According to r²SCAN+D3, wulfenite (MoPbO4) [No. 88] (remark: D3 may have made this false) has a formation enthalpy of -1.99 eV per atom. In experiments on it, the formation enthalpy is -1.817 eV/atom (wulfenite, 298.15 K).

According to r²SCAN+rVV10, MAX-phase V2GeC has a crystal cohesive energy of 5.97 eV per atom.

At the LDA level, monoclinic NdPO4 [No. 14] shows a cell volume per atom of 11.8 Å³ per atom. In experiments on it, the volume is 12.14 Å³/atom (diffraction).

According to r²SCAN0, tetragonal BiOI has a formation enthalpy of -0.99 eV per atom.

According to revTPSS, V5Si3 [I4/mcm] has an a-axis length of 9.329 Å and a lattice constant c of 4.679 Å. In the lab, V5Si3 (I4/mcm) shows a = 9.431, c = 4.756 Å (tetragonal).

At the rev-vdW-DF2 level, YbTe [Fm-3m] shows a formation enthalpy of -1.55 eV per atom.

At the HSE06 level, cubic SnCoTi [No. 216] shows a local spin moment on Ti of 0.68 μB and a local spin moment on Co of 1.81 μB.

According to r²SCAN0, tetragonal Ti2Sm2O5S2 [No. 139] has a cell volume per atom of 15.1 Å³ per atom. When Ti2Sm2O5S2 (I4/mmm) is measured, the volume is 15.22 Å³/atom (diffraction).

According to vdW-DF3-opt2, ZrIr [Pm-3m] has an a-axis length of 3.285 Å. When ZrIr (Pm-3m) is measured, a = 3.318 Å (B2).

According to PBEsol, monoclinic Pb2Nb2O15Se4 [No. 15] has a calculated min. direct gap of 2.63 eV.

According to r²SCAN0, orthorhombic Sn4Ba8S15 [No. 29] has a cell volume per atom of 29.3 Å³ per atom.

According to HSE06, Th2Se5 [Pbcn] (on the r2SCAN structure) has a calculated min. direct gap of 1.39 eV.

At the PBE level, Sc2Al [P63/mmc] shows a formation enthalpy of -0.35 eV per atom.

At the revPBE+D3 level, FeB-type PtY [No. 62] shows a formation enthalpy of -1.18 eV per atom. Measurements on PtY (Pnma) find a formation enthalpy of -208 kJ/mol (powder, direct synthesis calorimetry at 1473 K).

At the PBE level, c-Zr3N4 [I-43d] shows a formation enthalpy of -1.49 eV per atom.

According to revPBE, monoclinic Nb2CuTl3Se12 [No. 14] (remark: it relaxed far from the starting structure) has a formation enthalpy of -0.46 eV per atom.